Simulation summary

At the SevenNet-l3i5+D3(BJ) (machine-learned potential) level, WN2 (P-6m2) shows a volume of 9.5 Å³ per atom. When WN2 (R-3m) is measured, the volume is 13.18 Å³/atom (diffraction).

According to PET-MAD-S 1.6 (machine-learned potential), Zr8SiCN6 (C2/m) has a shear modulus (Hill average) of 121.7 GPa, a Young's modulus (Hill average) of 304.1 GPa, a highest zone-centre vibration of the computed cell of 609.9 cm⁻¹, a Poisson's ratio (Hill average) of 0.249, a longitudinal speed of sound in a polycrystal of 7.337 km/s and a transverse speed of sound in a polycrystal of 4.240 km/s.

At the PET-OMat-S (machine-learned potential) level, a neutral Te interstitial in MnCdTe2 (Cm) (32-atom cell, from the pure elements) shows a formation energy of 1.13 eV.

According to PBE, Sc2Lu2As3P (I4/mmm) has a density of 6.709 g/cm³, a mean distance to the nearest neighbour of 2.757 Å, a lattice constant a of 5.570 Å, a lattice constant c of 11.10 Å, a mean distance from P to its 6 nearest neighbours of 2.765 Å and a mean distance from As to its 6 nearest neighbours of 2.787 Å.

At the LDA level, BiAgRbCsBr6 (P4mm) (remark: doubtful: the cell and its end members may not have kept one structure) shows an energy of mixing from Cs2AgBiBr6 and Rb2AgBiBr6 in the P4/mmm structure of -2.072 meV/atom.

At the PBEsol level, the (110) surface plane of NbP (I41md) (7.0 Å film) shows a surface energy of 2.50 J/m².

At the HSE06 level, a two-dimensional crystal of NbScN2Br2 (Pmm2) (2 layers) (remark: doubtful) shows an electron affinity of 6.91 eV.

According to PBEsol, ordered Al1.5In0.5O3 (Pc) (remark: doubtful: it includes the strain energy of another functional's geometry) has an energy of mixing from In2O3 and Al2O3 in the Pbcn structure of 25.88 meV/atom.

At the PBEsol level, the (110) surface of Co2PtNiAl4 (P4/mmm) (4.0 Å film) shows a work function of 4.87 eV.

At the PBEsol level, the (001) surface plane of ordered Ge0.5Si0.5O2 (P21/c) (4.7 Å film) shows an ionization energy of 8.25 eV.

According to PBE+D3(BJ), vanadium incorporated on the Ta sublattice in WTaS4 (P-6m2) (1 in 4) has a substitution energy of 0.50 eV.

At the PBEsol level, AlCuSi2O6 (C2/c) shows a lattice constant a of 10.66 Å, a lattice constant b of 11.10 Å and a lattice constant c of 5.316 Å.